{"formula": "Pb2HfSnO6", "sg": "P4mm", "xc": "HSE06@PBE", "theoretical electronic band gap [eV]": 3.53}
{"formula": "Zn6HgTe7", "sg": "R3m", "xc": "PBE", "theoretical electronic band gap [eV]": 0.36}
{"formula": "W₂TeO₉", "sg": "P3̄m1, #164", "xc": "PBE", "theoretical electronic band gap [eV]": 1.85}
{"formula": "gallium monosulfide (GaS)", "sg": "R3m, #160", "case": "under uniaxial strain of +3.6% in the [0001] direction, other dimensions fixed", "measured": "GaS (3-layer polytype, R3m): band gap = 2.53 eV (nanostructure, optical)", "xc": "PBE0@PBE", "theoretical electronic band gap [eV]": 3.17}
{"formula": "dhcp aluminium", "case": "3 GPa", "measured": "Al (phase not stated) at ambient pressure: band gap = 0 eV (a metal, no gap)", "xc": "PBEsol", "theoretical electronic band gap [eV]": 0.00}
{"formula": "ScLuO₃", "sg": "P3m1, #156", "case": "(0001) plane strained biaxially by +3.6%", "xc": "GW (G0W0@PBE)", "remark": "doubtful: the result may have an error that comes from the set-up or the analysis", "theoretical electronic band gap [eV]": 4.74}
{"formula": "rock-salt BaSe", "sg": "Fm-3m", "case": "at 1 GPa", "measured": "BaSe (Fm-3m) at ambient pressure: band gap = 3.7 eV", "xc": "GW (G0W0@LDA)", "theoretical electronic band gap [eV]": 2.96}
{"formula": "YSc₂Ga₂N₅", "sg": "Imm2, #44", "case": "+1.6% strain applied along the [001] axis", "xc": "PBE0", "theoretical electronic band gap [eV]": 2.62}
{"formula": "sodium metaniobate (NaNbO₃)", "sg": "R3m, #160", "case": "+6.75% [11̄00]/[112̄0] shear strain", "measured": "NaNbO3 (Pbcm): optical gap = 3.5 eV (at an unstated temperature, by electron energy-loss spectroscopy, on a polycrystal)", "xc": "HSE06@PBE", "remark": "doubtful: the cells may differ in a second way, such as a distortion that only some of them made, so their differences needn't come from the stated change", "theoretical electronic band gap [eV]": 3.91}
{"formula": "Ba3MgNb2O9", "sg": "P-3m1", "xc": "PBE0@PBE", "theoretical electronic band gap [eV]": 5.39}
{"formula": "Al2NP", "sg": "R3m", "case": "+1% biaxial strain in the (11-20) plane", "xc": "LDA", "theoretical electronic band gap [eV]": 0.00}
{"formula": "HfTaTi₂O₈", "sg": "Pmmm, #47", "case": "(001) plane strained biaxially by -0.5%", "xc": "PBEsol", "theoretical electronic band gap [eV]": 0.00}
{"formula": "MoSSe", "sg": "P6̄m2, #187", "measured": "MoSSe (P3m1): optical gap = 1.68 eV (film, 1 layer, photoluminescence)", "xc": "HSE06@PBE", "theoretical electronic band gap [eV]": 1.18}
{"formula": "hexagonal iron monoselenide", "sg": "P6₃/mmc, #194", "case": "(0001) plane strained biaxially by +1.5%", "xc": "PBEsol", "theoretical electronic band gap [eV]": 0.00}
{"formula": "Hf₂S₃Se", "sg": "P3m1, #156", "xc": "HSE06", "theoretical electronic band gap [eV]": 1.26}
{"formula": "Sc₃GaN₄", "sg": "Pmmm, #47", "xc": "PBEsol", "theoretical electronic band gap [eV]": 0.41}
{"formula": "molybdenum(IV) telluride (MoTe₂)", "case": "nanosheet", "xc": "PBEsol+SOC", "theoretical electronic band gap [eV]": 1.06}
{"formula": "Ba₂NF", "sg": "P3̄m1, #164", "case": "(0001)-plane biaxial strain: +4.5%, cell clamped out of plane", "xc": "PBE", "theoretical electronic band gap [eV]": 1.21}
{"formula": "NaSb", "sg": "P4/mmm, #123", "case": "(001)-plane biaxial strain: +2%, cell clamped out of plane", "measured": "unstrained NaSb (P21/c): band gap = 0.82 eV", "xc": "WC", "theoretical electronic band gap [eV]": 0.00}
{"formula": "SiGe₅N₈", "sg": "Pm, #6", "case": "(001) plane strained biaxially by -1.5%", "xc": "HSE06@PBE", "theoretical electronic band gap [eV]": 4.18}
{"formula": "strontium magnesium tetrafluoride (SrMgF₄)", "sg": "P4/mmm, #123", "xc": "HSE06@PBE", "theoretical electronic band gap [eV]": 7.82}
{"formula": "Ge₃Si₅", "sg": "Amm2, #38", "xc": "PBEsol", "theoretical electronic band gap [eV]": 0.26}
{"formula": "Al2AsP", "sg": "P3m1", "case": "+3% biaxial strain in the (10-10) plane", "xc": "GW (G0W0@PBE)", "theoretical electronic band gap [eV]": 1.92}
{"formula": "Ge₃Si₃N₈", "sg": "Pm, #6", "case": "+1% strain applied along the [100] axis", "xc": "PBE", "theoretical electronic band gap [eV]": 3.07}
{"formula": "CdZn₂Se₂Te", "sg": "Imm2, #44", "xc": "PBEsol", "theoretical electronic band gap [eV]": 0.00}
{"formula": "Li₂SrSnS₄", "sg": "I4̄2m, #121", "case": "-1.2% strain applied along the [100] axis", "measured": "unstrained Li2SrSnS4 (I-42m): band gap = 3.1 eV (powder, optical absorption edge)", "xc": "GW (G0W0@PBE)", "theoretical electronic band gap [eV]": 3.95}
{"formula": "HfSn₃S₇Se", "sg": "P3m1, #156", "xc": "PBE", "theoretical electronic band gap [eV]": 0.40}
{"formula": "Cs₂BrCl", "sg": "P4/mmm, #123", "xc": "GW (G0W0@LDA)", "theoretical electronic band gap [eV]": 7.02}
{"formula": "Ti₃SnSe₈", "case": "nanosheet", "xc": "PBEsol", "theoretical electronic band gap [eV]": 0.00}
{"formula": "cobalt monophosphide (CoP)", "sg": "P6₃/mmc, #194", "xc": "r²SCAN", "theoretical electronic band gap [eV]": 0.00}
{"formula": "RuAgO₃", "sg": "Fd3̄m, #227", "case": "+0.5% strain applied along the [111] axis", "xc": "LDA", "theoretical electronic band gap [eV]": 0.00}
{"formula": "Cd₂SeTe", "sg": "P3m1, #156", "xc": "GLLB-SC", "theoretical electronic band gap [eV]": 0.68}